Computed values

| Crystal | Space group | System | Functional | Remark | Result | experiment |
|---|---|---|---|---|---|---|
| CuAl2-type AgIn$_2$ | - | Cu$_{\mathrm{Ag}}$, 1 in 8 | r2SCAN+D3(BJ) | - | substitutional energy 0.1 eV | - |
| (100) Tl$_5$Br$_4$I surface | C2/m | 13.5 Å film | HSE | - | calculated band-gap energy 3.2 eV | - |
| Hf$_2$MnCo$_3$ | P6$_3$/mmc | Zr$_{\mathrm{Hf}}$, 1 in 12 | r²SCAN | not the ground state | substitutional energy 0.1 eV | - |
| MgLaRu | P31m | V$_{\mathrm{Ru}}$ (q = 0) (next to 6 La and 3 Mg), 27-atom cell | GGA-PBEsol | - | electronic density of states near the Fermi level (within about 0.4 eV) 0.599 states/eV per atom | - |
| Si$_5$Ge$_3$N$_{16}$ | P$\bar{1}$ | - | HSE | - | calculated band-gap energy 4.9 eV | - |
| Ta | P63/mmc | Zr substituting for Ta (16-fold site), 1 in 36 | r2SCAN+SOC | doubtful: it includes the strain energy of another functional's geometry | substitutional energy 0.1 eV | - |
| Ta$_5$Ti$_6$NbAl$_{12}$ | I4/mmm | - | HSE | doubtful: it includes the strain energy of another functional's geometry | formation energy -0.4 eV per atom | - |
| LuSbI$_6$ | C2 | sheet, 1 layer | optB88-vdW | doubtful: it includes the strain energy of another functional's geometry | formation energy -1.2 eV per atom | - |
| LaPdCuGa | R3m | (11-20) surface, 6.5 Å film | r²SCAN | - | electronic density of states near the Fermi level (within about 0.2 eV) 0.683 states/eV per atom | - |
| Hg2Zn2STe3 | Cm | neutral Zn vacancy (next to 4 Te), 32-atom cell, from the pure elements | GGA-PBEsol | doubtful | E$_f$ 1.8 eV | - |
| (11$\bar{2}$0) ScVO$_3$ surface | R$\bar{3}$ | 7.7 Å film | HSE | - | largest single-site spin moment (m$_{max}$) 1.985 μB | - |
| AgCu | Cmmm | - | EAM (force field) | without LO-TO splitting | highest phonon wavenumber at q = 0 (without LO–TO splitting) 250 cm^-1 | - |
| Hf$_4$AuC$_2$P | P$\bar{6}$m2 | - | optPBE-vdW | - | electronic density of states near the Fermi level (within about 0.2 eV) 0.413 states/eV per atom | - |
| Zr$_{15}$C$_{10}$N$_2$O$_3$ | Cm | close pair | r²SCAN | doubtful | pair interaction energy E$_{int}$ (negative values indicate attraction) 0.083 eV | - |
| (0001) Au$_2$Sn$_3$ surface | P6$_3$/mmc | 13.1 Å film | r2SCAN+rVV10 | doubtful: it includes the strain energy of another functional's geometry | surface energy σ 0.7 J m-2 | - |
| double perovskite Sr2AlTaO6 | Fm-3m | - | GGA-PBEsol | - | cell length a 7.769 Å | a = 7.795 Å (polycrystal) |
| La$_3$Pt$_8$Ni | R$\bar{3}$m | Zr$_{\mathrm{La}}$ (20-fold site), 1 in 12 | r2SCAN+SOC | doubtful: it includes the strain energy of another functional's geometry | substitutional energy 1.9 eV | - |
| Sb$_3$AsS$_6$ | Pmc2$_1$ | sheet, 1 layer | SevenNet-l3i5+D3(BJ) (machine-learned potential) | - | cleavage energy E$_{cl}$ 0.6 J m-2 | - |
| WMoS$_2$Se$_2$ | Pmc2$_1$ | sheet, 1 layer | LDA | - | calculated minimum direct band gap 1.591 eV | WMoS2Se2 (alloy, P63/mmc): optical gap 1.74 eV (nanostructure, UV-Vis absorbance) |
| Sn$_2$GeSe$_4$ | C2/m | - | LDA | - | electronic density of states near the Fermi level (within about 0.4 eV) 0.334 states/eV per atom; shear modulus (VRH average) 18.67 GPa; Hill Young's modulus E$_H$ 49.88 GPa; highest zone-center phonon frequency of the computed cell 206.2 cm^-1; isotropic Poisson ratio (VRH) 0.336; polycrystalline longitudinal elastic wave velocity v$_l$ 3.551 km/s | - |
| Sr$_5$SnSe$_6$ | C2/m | - | SevenNet-0 (machine-learned potential) | - | volume per atom 31 Å3/atom | - |
| GdPt2Si2 | P4/nmm | - | GGA-PBEsol | - | electronic density of states near the Fermi level (within about 0.2 eV) 0.544 states/eV per atom; spin polarization near the Fermi level -9.25 %; largest single-site spin moment (m$_{max}$) 6.998 μB | - |
| TiSn$_4$S$_2$Se$_8$ | P3m1 | Cl$_{\mathrm{S}}$ (site 2 of 2), 1 in 6 | HSE06+D3(BJ) | doubtful: it includes the strain energy of another functional's geometry | substitutional energy 0.2 eV | - |
| (010) YNbO$_4$ surface | P2/c | 5.4 Å film | BEEF-vdW | - | ionization energy 7.3 eV | - |